Relaxed structures from a DFT study of cubic BN (F-43m) with Sn on 1.56% of the B sites (1.3×10²¹ cm⁻³); periodic array of neutral dopants, at the undoped r2SCAN lattice

They can include metastable forms, forms that only their symmetry keeps from distorting, and reference structures, such as a clean host or a free molecule. Many lattices were held, and may come from another functional.

A doped cell (63 B, 64 N and 1 Sn atoms), relaxed in r2SCAN on the undoped crystal's lattice:
128
Lattice="0 7.2194 7.2194 7.2194 0 7.2194 7.2194 7.2194 0" pbc="T T T"
Sn 0 0 0
B 1.868 1.868 0.021
B 3.61 3.61 0
B 5.352 5.352 0.021
N 2.739 2.739 0.905
N 4.48 4.48 0.905
N 1.086 1.086 1.086
N 6.134 6.134 1.086
B 1.868 0.021 1.868
B 0.021 1.868 1.868
B 7.199 5.352 1.868
B 5.352 7.199 1.868
N 2.739 0.905 2.739
N 0.905 2.739 2.739
N 4.512 2.707 2.707
N 2.707 4.512 2.707
N 6.315 4.48 2.739
N 4.48 6.315 2.739
N 8.12 6.319 2.711
N 6.319 8.12 2.711
B 3.61 0 3.61
B 0 3.61 3.61
B 3.61 3.61 3.61
B 7.219 3.61 3.61
B 5.409 5.409 3.626
B 9.028 5.411 3.615
B 3.61 7.219 3.61
B 7.219 7.219 3.62
B 5.411 9.028 3.615
B 9.029 9.029 3.626
N 4.48 0.905 4.48
N 2.707 2.707 4.512
N 6.315 2.739 4.48
N 0.905 4.48 4.48
N 4.512 4.512 4.512
N 8.124 4.513 4.513
N 2.739 6.315 4.48
N 6.316 6.316 4.515
N 9.926 6.315 4.513
N 4.513 8.124 4.513
N 8.122 8.122 4.515
N 6.315 9.926 4.513
B 5.352 0.021 5.352
B 7.199 1.868 5.352
B 5.409 3.626 5.409
B 9.028 3.615 5.411
B 0.021 5.352 5.352
B 3.626 5.409 5.409
B 7.221 5.416 5.416
B 10.823 5.411 5.411
B 1.868 7.199 5.352
B 5.416 7.221 5.416
B 9.023 7.217 5.416
B 3.615 9.028 5.411
B 7.217 9.023 5.416
B 10.813 9.029 5.409
B 5.411 10.823 5.411
B 9.029 10.813 5.409
N 6.134 1.086 6.134
N 1.086 6.134 6.134
N 4.48 2.739 6.315
N 8.12 2.711 6.319
N 2.739 4.48 6.315
N 6.316 4.515 6.316
N 9.926 4.513 6.315
N 4.515 6.316 6.316
N 8.122 6.317 6.317
N 11.727 6.319 6.319
N 2.711 8.12 6.319
N 6.317 8.122 6.317
N 9.924 8.122 6.316
N 4.513 9.926 6.315
N 8.122 9.924 6.316
N 6.319 11.727 6.319
B 5.352 1.868 7.199
B 3.61 3.61 7.219
B 7.219 3.62 7.219
B 1.868 5.352 7.199
B 5.416 5.416 7.221
B 9.023 5.416 7.217
B 3.62 7.219 7.219
B 7.219 7.219 7.219
B 10.819 7.219 7.219
B 5.416 9.023 7.217
B 9.023 9.023 7.221
B 7.219 10.819 7.219
N 6.319 2.711 8.12
N 4.513 4.513 8.124
N 8.122 4.515 8.122
N 2.711 6.319 8.12
N 6.317 6.317 8.122
N 9.924 6.316 8.122
N 4.515 8.122 8.122
N 8.122 8.122 8.122
N 11.727 8.12 8.12
N 6.316 9.924 8.122
N 9.926 9.926 8.124
N 8.12 11.727 8.12
B 5.411 3.615 9.028
B 9.029 3.626 9.029
B 3.615 5.411 9.028
B 7.217 5.416 9.023
B 10.813 5.409 9.029
B 5.416 7.217 9.023
B 9.023 7.221 9.023
B 3.626 9.029 9.029
B 7.221 9.023 9.023
B 10.823 9.028 9.028
B 5.409 10.813 9.029
B 9.028 10.823 9.028
N 6.315 4.513 9.926
N 4.513 6.315 9.926
N 8.122 6.316 9.924
N 6.316 8.122 9.924
N 9.926 8.124 9.926
N 8.124 9.926 9.926
N 11.731 9.927 9.927
N 9.927 11.731 9.927
B 5.411 5.411 10.823
B 9.029 5.409 10.813
B 7.219 7.219 10.819
B 5.409 9.029 10.813
B 9.028 9.028 10.823
B 10.829 10.829 10.829
N 6.319 6.319 11.727
N 8.12 8.12 11.727
N 9.927 9.927 11.731
N 11.731 11.731 11.731
